Q: What does TM give for neutral Li in an interstitial position in Hg₂TeBr₃ (space group #14) (24-atom supercell)?
A: The calculated widest band gap in the vicinity of the Fermi level is 1.208 eV and the calculated occupied-unoccupied gap is 0.380 eV.
When undoped Hg2TeBr3 (P21/c) is measured, the band gap is 2.03 eV (optical absorption edge).

Task: estimate the HSE06 result for Pb7S4Se3 (space group C2/m).
Answer: calculated widest band gap in the vicinity of the Fermi level 0.806 eV and calculated occupied-unoccupied gap 0.806 eV